DFT results

Within r2SCAN, the (421) surface plane of Nb7Zr (P4/mmm, No. 123) is found to have an E_vac − E_F of 3.70 eV. The (110) surface plane of wurtzite-derived orthorhombic SnZnN2 (Pna2_1, No. 33) was studied in r2SCAN, where its E_vac − E_F equals 5.08 eV. In experiments on SnZnN2 (Pna21), the work function is 4.04 eV (film, (001) face, UPS). Within r2SCAN, the (100) surface of MgAgSb (F-43m) is found to have an E_vac − E_F of 4.12 eV. Within r2SCAN, the (212) surface plane of PtNi2Mn (P4/mmm, No. 123) is found to have an E_vac − E_F of 4.49 eV.